DFT results

Within Boltzmann equation in r2SCAN, with Sr's mass set to 137.3, Sr3Si2As4 (C2/c) (temperature: 300, mass of: Sr, mass: 137.3) is found to have an orientation-averaged phonon thermal conductivity at room temperature from the Boltzmann transport equation using r²SCAN and a modified mass for one element of 2.38 W/m-K, a lattice thermal conductivity along the most conductive direction at room temperature (BTE, r2SCAN, atomic mass of one element changed) of 2.75 W/m-K, a r2SCAN BTE phonon thermal conductivity κph in the direction of poorest heat conduction at room temperature, with one element assigned a different mass of 2.16 W/m-K, a lattice thermal conductivity anisotropy κ_max/κ_min at room temperature with one element's mass changed (BTE, r2SCAN) of 1.27, an orientationally averaged lattice thermal conductivity κl at room temperature with monoisotopic elements and mass substitution on one species (Peierls–Boltzmann equation, r2SCAN) of 2.40 W/m-K and an average frequency-normalised phonon broadening at room temperature from Boltzmann transport in r2SCAN with a modified mass for one element of 1.20 %.

the (130) HfCoAl2 surface (Cmcm) (non-spin-polarized) was studied in r²SCAN, where its vacuum work function equals 4.19 eV.

Within perturbation theory (r2SCAN), RbCu3Se2 (P-3m1) is found to have an electronic dielectric constant supplied to AMSET of 5.3.

PrCoBN (P4/nmm) was studied in r²SCAN, where its bulk elastic modulus equals 183 GPa.

Within Meep, on r2SCAN, Pr2Co2GaC (Immm) is found to have a contrast for dense lines and spaces on the mask of 94.3 % and a reticle-induced offset in best focus between two pitches of 9.5 nm.

Within r²SCAN, Ho3OsO7 (C222_1) is found to have a volume per atom of 12.8 A^3/atom.

SnSeS (P3m1) was studied in HSE06+D3, where its computed energy band gap equals 1.63 eV. Experiment gives SnSeS (alloy, P-3m1) a band gap of 1.59 eV (nanostructure, diffuse reflectance).

DyNbO4 (I41/amd) was studied in r²SCAN, where its volume per atom equals 14.5 A^3/atom.

Y4ThN4 (I4/m) was studied in r²SCAN, where its net magnetization equals 0.00 μ_B/atom.

Within Boltzmann equation in r2SCAN+U, Al2MoO6 (P42/mnm) is found to have a coherence fraction κC/κL at room temperature (r2SCAN+U, BTE) of 6.00 %, a ratio of maximum to minimum directional lattice thermal conductivity at room temperature from the Boltzmann transport equation with r2SCAN+U of 1.17, a r2SCAN+U BTE phonon thermal conductivity κph in the direction of poorest heat conduction at room temperature of 11.45 W/m-K, a mean phonon Γ/ω at room temperature (r2SCAN+U BTE) of 1.90 % and a κl,avg (300 K, phonon BTE, r2SCAN+U) of 12.77 W/m-K.

SrPo (Fm-3m) (temperature: 300) was studied in Boltzmann equation in r2SCAN, where its κl,avg at room temperature (r²SCAN) equals 6.29 W/m-K, its lattice thermal conductivity along the least conductive direction at room temperature (BTE, r2SCAN) equals 6.29 W/m-K, its κL anisotropy (max/min) at room temperature from the r²SCAN phonon BTE equals 1.00, its average phonon linewidth-to-frequency ratio at room temperature from the Boltzmann transport equation with r2SCAN equals 1.20 % and its proportion of κL due to wave-like phonon tunnelling at room temperature (Boltzmann equation, r2SCAN) equals 1.00 %.

Within r2SCAN+U, CaVO2 (R-3m) is found to have a shear modulus of elasticity of 98 GPa and a Young's modulus of 240 GPa.

Within r²SCAN, the (20-1) surface of LiCaZn (C2/m) is found to have a surface formation energy of 0.53 J m-2.

Within the Bethe-Salpeter equation (on r2SCAN's bands), Sr5(AsO4)3F (P63/m) (gap: G0W0) is found to have an Eb^BSE (lowest singlet exciton) of 1.114 eV, an energy separation from S1 to the first bright excitonic state of 274 meV, an energy spacing from the lowest singlet exciton (S1) to the first nondark one of 169 meV, a total oscillator strength of the first bright excitonic transition of 0.27 per nm³, an oscillator strength f of the lowest-energy bright exciton, maximized over light polarization of 0.4 per nm³ and a singlet–triplet exchange splitting of the lowest exciton of 350.9 meV.

Within r²SCAN, Ca3SnN3 (R-3) is found to have a volume per atom of 18.4 A^3/atom.

BaMn2O(AsO4)2 (C2) was studied in r2SCAN+U, where its Debye sound velocity equals 2.78 km/s, its maximum speed of sound in any direction equals 5.81 km/s, its minimum sound velocity over all directions equals 2.13 km/s, its acoustic impedance Z (polycrystal) equals 20.7 MRayl and its minimum lattice thermal conductivity at room temperature (Cahill model) equals 0.83 W/m-K.